Calculated properties

Compound; Symmetry; Case; Theory; Remark; Top optical phonon [cm-1]; measured
double perovskite Sr2AlTaO6; Fm-3m; +1.2% uniaxial strain along [001]; BEEF-vdW; without LO-TO splitting; 823; -
CaPd2P4; #139; on the lattice of BaPd2P4; r2SCAN; without LO-TO splitting; 493; -
MgCu4Zn2Ga; #123; -; HSE06; without LO-TO splitting; 278; -
KScPo2; #194; -; r2SCAN; without LO-TO splitting; 225; -
RuB; #194; -; PBEsol+SOC; without LO-TO splitting; 559; -
Tl2AsBi; I-42d; -; PET-MAD-S 1.6 (machine-learned potential); without LO-TO splitting; 172; -
Zn2ZrO4; #74; -; HISS; without LO-TO splitting; 701; -
CaCu2Se2; #164; -; r2SCAN; without LO-TO splitting; 217; -
Zr2NTe; #194; -; PET-MAD-S 1.6 (machine-learned potential); without LO-TO splitting; 443; -
AgGa2Ge; #123; -; PET-OMat-S (machine-learned potential); "doubtful: it relaxed to a cell whose proportions differ from the given one's by over 8%; without LO-TO splitting"; 127; -
LaIrAs; #109; -1% biaxial strain in the (100) plane; r2SCAN; without LO-TO splitting; 248; -
Cs2H6GeO6; #148; -; SevenNet-l3i5 (machine-learned potential); "doubtful: it relaxed to a cell whose proportions differ from the given one's by over 8%; without LO-TO splitting"; 3655; -
ordered PbSnSeTe0.5S0.5; #8; -0.8% uniaxial strain along [010]; r2SCAN; "doubtful: the cells may differ in a second way, such as a distortion that only some of them made, so their differences needn't come from the stated change; without LO-TO splitting"; 178; -
Nb3Ga2; #127; -; MACE-MPA-0 (machine-learned potential); without LO-TO splitting; 274; -
PdSbAs; #31; +1.6% biaxial strain in the (001) plane; SevenNet-0 (machine-learned potential); "doubtful: it relaxed to a cell whose proportions differ from the given one's by over 8%; without LO-TO splitting"; 183; -
CaPbTi2O6; Pmm2; -; MACE-MPA-0 (machine-learned potential); without LO-TO splitting; 772; -
AcScTeO6; #149; +2% uniaxial strain along [0001]; PBEsol; without LO-TO splitting; 672; -
Na2ThP2; #164; -; PET-OMat-S+D3(BJ) (machine-learned potential); without LO-TO splitting; 263; -
InAl4NAs4; R3m; -; r2SCAN; without LO-TO splitting; 703; -
Ca2Os2Ge2C; #12; -; HSE06; without LO-TO splitting; 933; -
BaCoPtP2; #119; -; PBEsol; without LO-TO splitting; 365; -
pyrite-type GeN2; -; -; r2SCAN; without LO-TO splitting; 984; -
Mg2GeO4; #74; +2% uniaxial strain along [001]; r2SCAN; without LO-TO splitting; 795; unstrained Mg2GeO4 (Fd-3m): highest zone-centre phonon = 777 cm⁻¹ (powder, Raman)
Ga4AlBN6; #146; at 8 GPa; PBEsol; without LO-TO splitting; 814; -